Simulation summary

formula & symmetry & system & method & result & observed \\
\hline
Ge₃Si₅ & P4̄m2 & - & PBEsol on HSE06 bands + spin-orbit coupling & electron mobility at 300 K (mean over directions) 843.7 cm²/(V s); electron mobility at 300 K (in the basal plane) 977.6 cm²/(V s); electron mobility at 300 K (along c) 576.0 cm²/(V s); electron mobility at 300 K (in the strained plane, on average) 776.8 cm²/(V s); electron mobility at 300 K (normal to the strained plane) 977.6 cm²/(V s) & - \\
Li₂NaP & Fm3̄m & - & PBEsol on HSE06 bands + spin-orbit coupling & electron mobility at 300 K (mean over directions) 142.4 cm²/(V s); hole mobility at 300 K (mean over directions) 43.50 cm²/(V s) & - \\
Si (elemental silicon) & C2/m & +1.5% (001) biaxial strain & PBEsol on HSE06 bands + spin-orbit coupling & electron mobility at 300 K (mean over directions) 933.9 cm²/(V s); electron mobility at 300 K (in the strained plane, on average) 1220 cm²/(V s); electron mobility at 300 K (normal to the strained plane) 361.8 cm²/(V s); hole mobility at 300 K (mean over directions) 2737 cm²/(V s); hole mobility at 300 K (in the strained plane, on average) 2204 cm²/(V s); hole mobility at 300 K (normal to the strained plane) 3804 cm²/(V s) & Si (Fd-3m): electron mobility 1350 cm²/(V s) (298 K, undoped); unstrained Si (Fd-3m): hole mobility 480 cm²/(V s) (295 K, drift mobility) \\
ZnCdMgO₃ & P3m1 & uniaxial strain ∥ [11̄00]: +0.75% & PBEsol on HSE06 bands + spin-orbit coupling & electron mobility at 300 K (mean over directions) 205.9 cm²/(V s); electron mobility at 300 K (along the stress) 184.9 cm²/(V s); electron mobility at 300 K (across the stress, on average) 216.4 cm²/(V s) & - \\
Al₃SbAs₂ & I4̄m2 & - & PBEsol on HSE06 bands + spin-orbit coupling & electron mobility at 300 K (mean over directions) 370.1 cm²/(V s); electron mobility at 300 K (in the basal plane) 425.4 cm²/(V s); electron mobility at 300 K (along c) 259.5 cm²/(V s); hole mobility at 300 K (mean over directions) 569.0 cm²/(V s); hole mobility at 300 K (in the basal plane) 681.6 cm²/(V s); hole mobility at 300 K (along c) 343.9 cm²/(V s) & - \\
CsInS2 & R-3m & - & PBEsol on HSE06 bands + spin-orbit coupling & electron mobility at 300 K (mean over directions) 159.8 cm²/(V s); electron mobility at 300 K (in the basal plane) 172.4 cm²/(V s); electron mobility at 300 K (along c) 134.4 cm²/(V s) & - \\
ZrSiC₂ & P3m1 & +1.2% (0001) biaxial strain & PBEsol on HSE06 bands + spin-orbit coupling & electron mobility at 300 K (mean over directions) 603.1 cm²/(V s); electron mobility at 300 K (in the strained plane, on average) 898.1 cm²/(V s); electron mobility at 300 K (normal to the strained plane) 13.12 cm²/(V s); hole mobility at 300 K (mean over directions) 383.6 cm²/(V s); hole mobility at 300 K (in the strained plane, on average) 536.4 cm²/(V s) & - \\
AlGaB₂N₄ & R3m & P = 10 GPa & PBEsol on HSE06 bands + spin-orbit coupling & electron mobility at 300 K (mean over directions) 265.2 cm²/(V s); electron mobility at 300 K (in the basal plane) 229.8 cm²/(V s); electron mobility at 300 K (along c) 336.1 cm²/(V s); hole mobility at 300 K (mean over directions) 32.81 cm²/(V s); hole mobility at 300 K (in the basal plane) 48.17 cm²/(V s); hole mobility at 300 K (along c) 2.107 cm²/(V s) & - \\
zinc blende beryllium monosulfide & F4̄3m & uniaxial strain ∥ [001]: +1% & PBEsol on HSE06 bands + spin-orbit coupling & electron mobility at 300 K (mean over directions) 512.0 cm²/(V s); electron mobility at 300 K (along the stress) 647.4 cm²/(V s); electron mobility at 300 K (across the stress, on average) 444.3 cm²/(V s); hole mobility at 300 K (mean over directions) 145.4 cm²/(V s); hole mobility at 300 K (along the stress) 145.6 cm²/(V s); hole mobility at 300 K (across the stress, on average) 145.2 cm²/(V s) & - \\
BaCaAuSb & F-43m & - & PBEsol on HSE06 bands + spin-orbit coupling & electron mobility at 300 K (mean over directions) 352.6 cm²/(V s); hole mobility at 300 K (mean over directions) 121.4 cm²/(V s) & - \\
YTeH & P-6m2 & -1.2% uniaxial strain along [0001] & PBEsol on HSE06 bands + spin-orbit coupling & electron mobility at 300 K (mean over directions) 436.0 cm²/(V s); electron mobility at 300 K (along the stress) 187.4 cm²/(V s); electron mobility at 300 K (across the stress, on average) 560.3 cm²/(V s); hole mobility at 300 K (mean over directions) 642.2 cm²/(V s); hole mobility at 300 K (along the stress) 217.8 cm²/(V s); hole mobility at 300 K (across the stress, on average) 854.4 cm²/(V s) & - \\
TaIrSi & F-43m & -3% uniaxial strain along [111] & PBEsol on HSE06 bands + spin-orbit coupling & electron mobility at 300 K (mean over directions) 636.2 cm²/(V s); electron mobility at 300 K (along the stress) 620.9 cm²/(V s); electron mobility at 300 K (across the stress, on average) 643.9 cm²/(V s); hole mobility at 300 K (mean over directions) 121.9 cm²/(V s); hole mobility at 300 K (along the stress) 119.6 cm²/(V s); hole mobility at 300 K (across the stress, on average) 123.1 cm²/(V s) & - \\
AlInSc₂N₄ & Cmmm & - & PBEsol on HSE06 bands + spin-orbit coupling & electron mobility at 300 K (mean over directions) 302.1 cm²/(V s) & - \\
Li₂CsAs & R3̄m & - & PBEsol on HSE06 bands + spin-orbit coupling & electron mobility at 300 K (mean over directions) 101.5 cm²/(V s); electron mobility at 300 K (in the basal plane) 91.10 cm²/(V s); electron mobility at 300 K (along c) 122.4 cm²/(V s) & - \\
ZnCdSe₂ & R3m & -2% (0001) biaxial strain & PBEsol on HSE06 bands + spin-orbit coupling & electron mobility at 300 K (mean over directions) 780.9 cm²/(V s); electron mobility at 300 K (in the strained plane, on average) 756.0 cm²/(V s); electron mobility at 300 K (normal to the strained plane) 830.8 cm²/(V s); hole mobility at 300 K (mean over directions) 84.40 cm²/(V s); hole mobility at 300 K (in the strained plane, on average) 109.9 cm²/(V s); hole mobility at 300 K (normal to the strained plane) 33.41 cm²/(V s) & - \\
wurtsalt ZnZrN2 & P3m1 & at 2.5 GPa & PBEsol on HSE06 bands + spin-orbit coupling & electron mobility at 300 K (mean over directions) 12.21 cm²/(V s); electron mobility at 300 K (in the basal plane) 17.32 cm²/(V s); electron mobility at 300 K (along c) 1.975 cm²/(V s); hole mobility at 300 K (mean over directions) 115.3 cm²/(V s); hole mobility at 300 K (in the basal plane) 143.9 cm²/(V s); hole mobility at 300 K (along c) 58.31 cm²/(V s) & - \\